DFT-LDA predicts that rock salt nickelous oxide (remark: doubtful) has a bulk modulus of 256 GPa. As measured, it has a bulk modulus of 199 GPa (bunsenite, 298 K, isothermal).

SevenNet-0 (machine-learned potential) predicts that Th2Al in I4/mcm has a bulk modulus of 72 GPa.

PET-OMAD-S (machine-learned potential) gives ordered Sc0.25Ga0.25Al0.5N in P-42m a bulk modulus of 176 GPa.

MACE-MPA-0 (machine-learned potential) predicts that 2H delafossite copper(I) gallium oxide has a bulk modulus of 131 GPa. Measurements on CuGaO2 (delafossite, R-3m) find a bulk modulus of 202 GPa (powder).

SevenNet-0 (machine-learned potential) gives MnAg in Pm-3m (remark: not the ground state) a bulk modulus of 118 GPa.

rigid-ion Morse (force field) gives zinc monoxide in Fm-3m (keeping the NiO lattice) a bulk modulus of 175 GPa. Experimentally, ZnO (Fm-3m) has a bulk modulus of 202.5 GPa (powder, 300 K, high-pressure X-ray diffraction).

MACE-MPA-0 (machine-learned potential) gives ordered PbAl0.25Ga0.75SiH in P3m1 (remark: doubtful: it relaxed to a cell whose proportions differ from the given one's by over 8%) a bulk modulus of 43 GPa.

SevenNet-0 (machine-learned potential) predicts that EuGa3Al in I4mm has a bulk modulus of 51 GPa.

WC predicts that half-Heusler TaFeSb in F-43m has a bulk modulus of 190 GPa.

DFT (PBE) gives ordered AlAs0.5P0.5 in P3m1 a bulk modulus of 75 GPa.

SevenNet-l3i5 (machine-learned potential) predicts that Hf3Zr2B4N in R3m has a bulk modulus of 194 GPa.

DFT (PBE) predicts that CdCoO2 in P-4m2 (remark: not the ground state) has a bulk modulus of 114 GPa.

PBE+D3(BJ) gives ReSSe in P-3m1 a bulk modulus of 55 GPa.

DFT (PBE) predicts that BiSe3 in P4/mmm has a bulk modulus of 56 GPa.

DFT (PBE) predicts that gray arsenic in R-3m has a bulk modulus of 38 GPa. In the lab, it shows a bulk modulus of 41.2 GPa (single crystal, single-crystal X-ray diffraction in helium at room temperature).

MACE-MPA-0 (machine-learned potential) predicts that Cd2SSe in P3m1 (on the lattice of Hg2SSe) has a bulk modulus of 38 GPa.

PET-OMAD-S (machine-learned potential) gives HgSnNAs in P3m1 a bulk modulus of 66 GPa.

DFT (PBEsol) gives gallium mononitride in P63/mmc a bulk modulus of 219 GPa. Experiment gives GaN (P63mc) a bulk modulus of 180 GPa.

MACE-MPA-0 (machine-learned potential) predicts that TiTaNi2Si4 in P2/m has a bulk modulus of 163 GPa.

DFT (PBEsol) gives ordered Cd0.5Zn0.5Ga2O4 in F-43m a bulk modulus of 178 GPa.

PBE+D3(BJ) gives CuAu-ordered Ga2AsSb in P-4m2 (on the lattice of Ga2PSb) a bulk modulus of 75 GPa.

DFT-LDA predicts that Sn5Ge3 in P-43m has a bulk modulus of 52 GPa.

PET-OMAD-S (machine-learned potential) gives TiTa2WAl8 in Imm2 a bulk modulus of 131 GPa.

EAM (force field) predicts that Ti2CuAl in P4/mmm has a bulk modulus of 84 GPa.